Simulation summary

formula	symmetry	case	method	remark	result	measured
B2 SiRu	-	-	GGA-PBE	-	average DOS within approximately ±0.4 eV of the Fermi level 0.171 states/eV per atom	-
rock-salt CaSe	Fm-3m	at 4 GPa	PET-OMAD-S (machine-learned potential)	-	polycrystalline longitudinal sound velocity 5.304 km/s; shear sound speed (polycrystalline) 3.005 km/s; Debye characteristic temperature from elastic data 347.1 K	-
rhombohedral InAg2	R-3m	-	MACE-MPA-0 (machine-learned potential)	-	enthalpy of formation 0.02 eV atom⁻¹	-
ZnTe	-	+1.6% biaxial strain parallel to (001), zero out-of-plane strain	PBE+D3(BJ)	-	lowest zone-centre optic mode frequency (negative when imaginary) 186.2 1/cm	-
RuCuAl	F-43m	-	PET-OMAD-S (machine-learned potential)	-	arithmetic mean of the Voigt and Reuss shear moduli 18.52 GPa; Hill-averaged Young's modulus 53.50 GPa; elastic modulus C11 179.0 GPa; elastic modulus C12 152.4 GPa; elastic modulus C44 23.14 GPa; Poisson's ratio (Hill) 0.445	-
TaVN	P3m1	-	GGA-PBEsol	-	electron-phonon resistivity at 300 K 14.6 μΩ-cm	-
Sc2BC2	I4/mmm	-	r²SCAN	-	mean atomic volume 11.8 Å³/atom	-
CuAl2-type Cr2B	-	-	GGA-PBEsol	-	mean atomic volume 9.1 Å³/atom	volume 9.67 Å³/atom (diffraction)
cubic RuTaSb	F-43m	-	GGA-PBEsol	-	polycrystalline longitudinal sound velocity 5.034 km/s; shear sound speed (polycrystalline) 2.549 km/s; Debye characteristic temperature from elastic data 318.0 K	-
calcite-type ScBO3	-	-	GGA-PBEsol	-	lowest zone-centre optic mode frequency (negative when imaginary) 175.2 1/cm; directionally averaged lattice thermal conductivity κL at room temperature 15.15 W m-1 K-1; lattice contribution to the thermal conductivity normal to the c axis at room temperature 15.68 W m-1 K-1; lattice thermal conductivity parallel to c (300 K) 14.08 W m-1 K-1; average lattice thermal conductivity of the isotopically pure crystal at room temperature 15.28 W m-1 K-1	thermal conductivity 23 W/(m K) (along c, 300 K, absolute steady-state longitudinal heat flow)
α-Mg3Sb2	-	-2% axial strain in the [11-20] direction	MACE-MPA-0 (machine-learned potential)	-	strain energy Es 1.477 meV atom⁻¹; longitudinal stress in uniaxial tension (+) or compression (−) -0.884 GPa	-
A15 IrV3	-	-	GGA-PBE	-	average DOS within approximately ±0.2 eV of the Fermi level 0.661 states/eV per atom	-
α-Bi2Mg3	P-3m1	-	GGA-PBEsol	-	elastic modulus C44 13.82 GPa; Poisson's ratio (Hill) 0.330; polycrystalline longitudinal sound velocity 3.210 km/s; shear sound speed (polycrystalline) 1.619 km/s; Debye characteristic temperature from elastic data 178.9 K	longitudinal speed of sound 3.12 km/s (polycrystal, resonant ultrasound spectroscopy), transverse speed of sound 1.52 km/s, Debye temperature 175 K (single crystal, calorimetric, T^3 term of low-temperature heat capacity)
c-BN	-	+1.2% axial strain in the [001] direction	PET-OMat-S (machine-learned potential)	-	strain energy Es 1.665 meV atom⁻¹; longitudinal stress in uniaxial tension (+) or compression (−) 7.878 GPa	-
rock-salt SrSe	Fm-3m	-	GGA-PBEsol	-	mean atomic volume 29.7 Å³/atom	volume 30.23 Å³/atom (diffraction)
rutile-type SiO2	-	+1% axial strain in the [110] direction	non-SCC DFTB (tight binding)	-	strain energy Es 1.437 meV atom⁻¹; longitudinal stress in uniaxial tension (+) or compression (−) 6.077 GPa	-
tetragonal NbTiC2	P4/mmm	-	GGA-PBE	-	average DOS within approximately ±0.4 eV of the Fermi level 0.322 states/eV per atom; ΔE_mix vs. Fm-3m TiC and Fm-3m NbC -31.91 meV atom⁻¹	-
trigonal Al2GaP2As	P3m1	+1% equibiaxial strain in (0001)	GGA-PBEsol	-	lattice constant a 3.951 Å; lattice parameter c 9.528 Å; theoretical density 3.360 g/cc; average nearest-neighbor distance 2.385 Å; smallest first-neighbour distance of aluminum 2.368 Å; distance from Al to its farthest first-shell neighbor 2.434 Å	-
cubic CdZn3S4	P-43m	-	PET-OMAD-S (machine-learned potential)	-	B0 71 GPa	-
trigonal Zr2HfC2N	P3m1	-	GGA-PBEsol	-	B0 250 GPa	-
tetragonal ZrTiC2	I41/amd	-	PET-MAD-S 1.6 (machine-learned potential)	-	elastic modulus C44 147.8 GPa; Poisson's ratio (Hill) 0.199; polycrystalline longitudinal sound velocity 8.667 km/s; shear sound speed (polycrystalline) 5.314 km/s; Debye characteristic temperature from elastic data 767.9 K	-
H-phase AlTi2N	-	-3% biaxial strain parallel to (0001), zero out-of-plane strain	GGA-PBEsol	-	average DOS within approximately ±0.2 eV of the Fermi level 0.435 states/eV per atom; strain energy Es 31.79 meV atom⁻¹; mean in-plane stress σ∥ (positive = tensile) -14.13 GPa	-
hexagonal MgSrSi	P-6m2	-	PET-MAD-S 1.6 (machine-learned potential)	without LO-TO splitting	maximum zone-center phonon frequency (no LO-TO splitting) 335 1/cm	-
tetragonal LiKTe	P4/nmm	-	PET-OMAD-S (machine-learned potential)	-	mean atomic volume 29.0 Å³/atom	volume 30.12 Å³/atom (diffraction)